Computed values

formula & space group & case & functional & remark & result & experiment \\
\hline
GeBiSb3Te7 & P3m1 & +3% biaxial strain in the (0001) plane, other dimensions held & rev-vdW-DF2 & - & mean distance to the nearest neighbour 3.086 Å; shortest distance from Te to its first shell of neighbours 3.061 Å; longest distance from Te to its first shell of neighbours 3.309 Å & - \\
Ni2AlAs & Pmn21 & -0.8% biaxial strain in the (001) plane & LDA & - & density of states within about 0.2 eV of the Fermi level 0.288 states/eV per atom; energy relative to the unstrained cell 1.255 meV/atom; mean in-plane stress, positive in tension -2.034 GPa & - \\
HfSTe & - & sheet, +2.4% biaxial strain in its plane & PET-MAD-S 1.6 (machine-learned potential) & without LO-TO splitting & highest zone-center phonon frequency 263 cm⁻¹ & - \\
Nb2GaC MAX phase & P6_3/mmc, No. 194 & - & PBEsol & - & formation energy -0.62 eV per atom & - \\
monoclinic ordered Ge0.75Si0.25O2 & C2/m, No. 12 & - & PET-OMat-S (machine-learned potential) & - & volume 9.3 Å³ per atom & - \\
trigonal MnFe2 & P-3m1, No. 164 & -3% (0001) biaxial strain & r2SCAN & without LO-TO splitting & highest zone-center phonon frequency 295 cm⁻¹ & - \\
AgCrS2 & C2/m & +2.4% biaxial strain in the (001) plane, other dimensions held & PBEsol & - & net magnetic moment 0.00 μB per atom & - \\
awaruite (Ni3Fe) & - & - & r2SCAN & - & density of states within about 0.2 eV of the Fermi level 0.598 states/eV per atom; mean Fermi velocity 3.808 10⁵ m/s; spin polarisation near the Fermi level -56.47 %; largest spin moment on one atom 3.167 μB & ordered moment = 2.75 μB (for Fe, neutron diffraction) \\